MoI2F6 [Fmmm] | optB86b-vdW | net magnetic moment μ: 0.0 Bohr magnetons per atom
wulfenite (PbMoO4) [I41/a] | DFT (r2SCAN) | net magnetic moment μ: 0.0 Bohr magnetons per atom
monoclinic MgPd(SO4)2 [P2_1/c] | DFT (r2SCAN) | volume: 12 A^3/atom
Ag3AsI6 [P-3] | r2SCAN+rVV10 | net magnetic moment μ: 0.0 Bohr magnetons per atom
orthorhombic HfZr intermetallic [Pmma] | DFT (r2SCAN) | volume: 23 A^3/atom
rhombohedral LaOsH6 (lanthanum osmium hydride) [R-3m] | DFT (r2SCAN) | mass per unit volume: 7.10 g/cm3 | formation energy with respect to competing phases: 207 meV per atom | E_coh: 3.51 eV atom⁻¹ | electronic density of states at the Fermi level N(EF): 0.15 per eV per atom
GaAlO3 [R3c] | hybrid DFT (HSE06) | calculated minimum direct band gap: 6.01 eV | mass per unit volume: 5.33 g/cm3 | formation energy with respect to competing phases: 20 meV per atom [experimental value: GaAlO3 (alloy, R-3c): band gap 6.45 eV (film, XPS energy-loss onset)]
hexagonal Li4Be2GeSi [P-6m2] | DFT (PBEsol) | resistivity of a square wire of width 8 nm at 300 K: 45.6 μΩ cm